Computed values

Calculations on PdPtSe2 [P4_2/m] with r2SCAN+rVV10 yield a volume of 20 Å³ per atom.
With DFT-HSE06, we obtain for ZnSeCl [P-3m1] a calculated least direct gap of 2.24 eV.
With DFT-r2SCAN, we obtain for the (103) surface plane of Ti2Ir2SnTe [I-42d] a surface energy of 1.8 J/m².
Calculations on KAg3O4 [Pm-3n] with DFT-r2SCAN yield a bulk modulus of 126 GPa.
With DFT-r2SCAN, we obtain for Sr3Zr2O7 [I4/mmm] a bulk modulus of 140 GPa.
With DFT-PBEsol, we obtain for CdSnF4 [Pnna] a net magnetic moment of 0.0 μB per atom.
Calculations on NaTa11B4Bi2 [I-4m2] with DFT-r2SCAN yield a net magnetic moment of 0.0 μB per atom.
Calculations on SnSi2S5 [P41212] with r2SCAN+rVV10 yield a volume of 23 Å³ per atom.
Calculations on Y2Mg2Si2Te [R-3m] with r2SCAN+rVV10 yield a bulk modulus of 64 GPa.
With DFT-r2SCAN, we obtain for BaLaPd2B2N2 [P4/nmm] a formation energy of -1.0 eV per atom.
Calculations on the (0001) surface plane of Cs2BaTe2 [P-3m1] with HSE06, as a correction to r2SCAN+rVV10 yield an ionisation energy by HSE06 of 2.40 eV and an electron affinity by HSE06 at the most stable face of -0.38 eV.
Calculations on the (100) surface plane of MgNiIr5CdB2 [P2/m] (spin-restricted) with DFT-r2SCAN yield a surface energy of 2.0 J/m².
With r2SCAN+rVV10, we obtain for the (010) surface plane of Y2In12Sn10PTe23 [Imm2] a work function of 4.5 eV.
With DFT-r2SCAN, we obtain for the (112) surface of AgAlSnS4 [I-4] (another cut) a surface energy of 0.6 J/m².
With DD-r2SCANH, we obtain for Be2BPN4 [C222_1] an excess of the least direct gap over the band gap by DD-r2SCANH of 0.31 eV.
Calculations on Li4CaLa2Al2N6 [C2/m] with DFT-HSE06 yield a calculated least direct gap of 3.08 eV and a density of 4.22 g/cm³.
Calculations on the (110) surface of NiPd3Sb4 [P2/m] (sites: 2) with the study of adsorption in the RPA (on RPBE's orbitals and structures) yield an energy of H on one atom less that at its best other site, in the RPA of 0.06 eV.
With DFT-HSE06, we obtain for Lu3GeV8O24 [P1] a volume of 11 Å³ per atom.
With DFT-r2SCAN, we obtain for MnScTi2O6 [R3] a shear modulus of 77 GPa and a Young's modulus of 204 GPa.
Calculations on the (10-1) surface plane of CdIn3GeN5 [P2_1] with DFT-r2SCAN yield a surface energy of 1.5 J/m².
Calculations on the (10-11) surface plane of Mn3Fe9Sn8 [R-3m] with DFT-r2SCAN yield a surface energy of 1.0 J/m².
Calculations on Nb4Fe5Si3 [R-3m] with DFT-r2SCAN yield a formation energy of -0.4 eV per atom.
With DFT-r2SCAN, we obtain for Ni2Ir11CdSn12Bi2 [P-3m1] a formation energy of -0.2 eV per atom.
Experiment gives LaTaO4 (P21/c) a highest zone-centre phonon of 832 cm⁻¹ (polycrystal, 97.5% dense, infrared reflectivity fit). Calculations on LaTaO4 [P2_1] with HSEsol (remark: without LO-TO splitting) yield a highest zone-center phonon frequency of 910 cm⁻¹.
Calculations on LuAg6ScSb4S12 [R3] with r2SCAN+rVV10 yield a net magnetic moment of 0.0 μB per atom.
Calculations on Cd11Zn4InNTe15 [Cm] (no spin) with HSEsol yield a formation energy of -0.5 eV per atom.
Calculations on the (051) surface plane of HgBe4Te5 [C222] with r2SCAN+rVV10 yield an ionization potential of 5.5 eV.
With r2SCAN+rVV10, we obtain for GdI3 [R-3] a volume of 43 Å³ per atom.
Calculations on Ba2FeO3I [P4/nmm] (scheme: MBD-FI, parts: layers) with HSE06+TS (on r2SCAN+rVV10's structures) yield an exfoliation energy in HSE06+TS of 40.3 meV/Å².
With DFT-HSE06, we obtain for GaNbSi22O48 [P1] a calculated band gap of 5.8 eV.
Calculations on Hf5N2 [C2/c] with DFT-r2SCAN yield a calculated band gap of 0.0 eV.
With DFT-r2SCAN, we obtain for the (10-11) surface plane of Ir2Si [R-3m] a work function of 4.9 eV.